Task: estimate the r²SCAN result for WN (tungsten mononitride) (P6<sub>3</sub>mc, hexagonal).
Answer: volume 10.2 Å³/atom
In experiments on WN (P-6m2), the volume is 10.23 Å³/atom (diffraction).

Task: estimate the r²SCAN result for ZnMgPI (Pmm2, orthorhombic).
Answer: volume 27.9 Å³/atom

Task: estimate the GFN1-xTB (tight binding) result for laitakarite (Bi4Se3) (R-3m) (-1.2% uniaxial strain along [0001]).
Answer: volume 27.4 Å³/atom
When unstrained Bi4Se3 (R-3m) is measured, the volume is 30.08 Å³/atom (diffraction).

Q: What does GGA-PBEsol give for Mo<sub>4</sub>V<sub>9</sub> (R-3m, rhombohedral)?
A: The volume is 13.8 Å³/atom.

Task: estimate the LDA result for Ga2TeSe (P-3m1).
Answer: volume 26.2 Å³/atom

Task: estimate the r2SCAN+D3(BJ) result for SnF<sub>4</sub> (stannic fluoride) (C2/c, monoclinic).
Answer: volume 11.5 Å³/atom
As measured, SnF4 (I4/mmm) has a volume of 13.01 Å³/atom (diffraction).

Task: estimate the PET-MAD-S 1.6 (machine-learned potential) result for AlB<sub>2</sub>N<sub>2</sub>As (P3m1, trigonal).
Answer: volume 9.9 Å³/atom

Task: estimate the LDA result for Pb2H3Cl (P-3m1).
Answer: volume 15.5 Å³/atom

Task: estimate the LDA result for PtSe<sub>2</sub>O<sub>6</sub>F<sub>2</sub> (P-3, trigonal) (remark: doubtful: it relaxed to a cell whose proportions differ from the given one's by over 8%).
Answer: volume 12.7 Å³/atom

Q: What does GGA-PBEsol give for Zn<sub>2</sub>SiSe<sub>4</sub> (I-42d, tetragonal)?
A: The volume is 22.6 Å³/atom.

Q: What does GGA-PBEsol give for LuNa<sub>3</sub>Cl<sub>6</sub> (R3, rhombohedral)?
A: The volume is 25.3 Å³/atom.

Q: What does PBEsol+U give for NiCaF<sub>6</sub> (R-3, rhombohedral)?
A: The volume is 12.4 Å³/atom.

Q: What does MACE-MPA-0 (machine-learned potential) give for CoAgCu3 (R3m) (-3% biaxial strain in the (0001) plane)?
A: The volume is 12.6 Å³/atom.

Q: What does rVV10 give for C<sub>6</sub>H<sub>8</sub>I<sub>4</sub>Hg<sub>2</sub>N<sub>2</sub> (P-1, triclinic)?
A: The volume is 17.6 Å³/atom.

Q: What does r²SCAN give for NbNi2Al8 (Immm) (+1.5% biaxial strain in the (100) plane)?
A: The volume is 15.0 Å³/atom.

Task: estimate the rev-vdW-DF2 result for Ga<sub>5</sub>AlN<sub>5</sub>As (P3m1, trigonal) (6 GPa).
Answer: volume 12.6 Å³/atom

Task: estimate the PET-OMAD-S (machine-learned potential) result for HgTe (mercury(II) telluride) (P6<sub>3</sub>/mmc, hexagonal) (remark: doubtful: it relaxed to a cell whose proportions differ from the given one's by over 8%).
Answer: volume 32.9 Å³/atom
Experimentally, HgTe (F-43m) has a volume of 33.50 Å³/atom (diffraction).

Q: What does HSE give for Al<sub>3</sub>Cu<sub>2</sub>CoZrScLi (Pm, monoclinic)?
A: The volume is 15.8 Å³/atom.

Q: What does GGA-PBEsol give for Ag<sub>5</sub>Pd<sub>4</sub> (C2/m, monoclinic)?
A: The volume is 15.6 Å³/atom.

Task: estimate the revTPSS result for ordered PbZr<sub>0.5</sub>Ti<sub>0.5</sub>O<sub>3</sub> (P4/mmm, tetragonal).
Answer: volume 13.4 Å³/atom

Q: What does r2SCAN+D3(BJ) give for Kr (krypton) (Fm-3m, cubic) (+1% biaxial strain parallel to (111))?
A: The volume is 47.0 Å³/atom.

Q: What does r²SCAN give for CaSnTe2 (P4/mmm)?
A: The volume is 32.7 Å³/atom.

Q: What does r²SCAN give for Ba3ZnSe4 (R-3c) (+1.6% uniaxial strain along [0001])?
A: The volume is 33.1 Å³/atom.

Q: What does r²SCAN give for PtLaSbO<sub>6</sub> (P312, trigonal) (-2.4% biaxial strain parallel to (10-10))?
A: The volume is 13.6 Å³/atom.

Task: estimate the LDA result for AlRhRu<sub>2</sub> (P4/mmm, tetragonal).
Answer: volume 13.3 Å³/atom

Task: estimate the r²SCAN result for UAsTe (P4/nmm) (+3% biaxial strain in the (001) plane).
Answer: volume 27.1 Å³/atom
When unstrained UAsTe (P4/nmm) is measured, the volume is 25.36 Å³/atom (diffraction).

Task: estimate the GGA-PBEsol result for Mn<sub>4</sub>Pt<sub>4</sub>Fe (I4/mmm, tetragonal) (remark: doubtful).
Answer: volume 12.7 Å³/atom

Q: What does CHGNet 0.3.0 (machine-learned potential) give for L12 CrPt3 (Pm-3m) (+3% biaxial strain in the (110) plane)?
A: The volume is 15.4 Å³/atom.
When unstrained CrPt3 (Pm-3m) is measured, the volume is 14.52 Å³/atom (diffraction).

Q: What does HSE give for hcp Al (P63/mmc) (-0.8% uniaxial strain along [0001]) (remark: doubtful: the k-mesh, or the interpolation on it, may be too coarse)?
A: The volume is 16.4 Å³/atom.
Experiment gives unstrained Al (Fm-3m) a volume of 16.60 Å³/atom (diffraction).

Q: What does GGA-PBEsol give for Mg<sub>7</sub>S<sub>5</sub>Se<sub>2</sub> (R-3m, rhombohedral)?
A: The volume is 18.1 Å³/atom.

Task: estimate the GGA-PBEsol result for Sc3Sb2Te (C2/m) (Immm order) (remark: doubtful: it relaxed to a cell whose proportions differ from the given one's by over 8%).
Answer: volume 24.5 Å³/atom

Q: What does r²SCAN give for HfZr3Si8 (Cm) (Cm order)?
A: The volume is 16.6 Å³/atom.